| formula | space group | case | experimental value | theory | remark | net magnetic moment μ [μB per atom] |
|---|---|---|---|---|---|---|
| FeNbO4 | Cmmm, no. 65 | opposite spins on successive (001) layers | - | PBEsol | - | 0.00 |
| KGdCr2O6 | P4/mmm | - | - | SCAN | - | 1.10 |
| MnCo3 | Pm-3m | on the lattice of MnZn3 | unstrained Co0.75Mn0.25 (alloy, Fm-3m): saturation moment per atom 0.5 μB (magnetisation) | LDA | - | 1.60 |
| FeCo2Sn3 | Cmmm, no. 65 | -0.5% axial strain in the [100] direction | - | PBE | - | 0.27 |
| VMoI6 | P-31m, no. 162 | - | - | r2SCAN+rVV10 | - | 0.62 |
| Li4Cr3Mn3O12 | F222, no. 22 | - | - | r2SCAN | - | 0.86 |
| MoBr3 | P6_3/mcm, no. 193 | - | - | PBE+D3(BJ) | doubtful: the k-mesh, or the interpolation on it, may be too coarse | 0.54 |
| Mn5Re2O12 | C2/m | - | - | PBE+U | - | 1.21 |
| NaCrV2O7 | P2/c, no. 13 | - | - | r2SCAN | - | 0.27 |
| Ni | P6/mmm, no. 191 | - | Ni (Fm-3m): saturation moment per atom 0.616 μB | PBE | - | 0.61 |
| VOSe | Pmn21 | - | - | r2SCAN+rVV10 | - | 0.46 |
| Fe6PtNi | P4/mmm, no. 123 | - | - | PBEsol | - | 2.18 |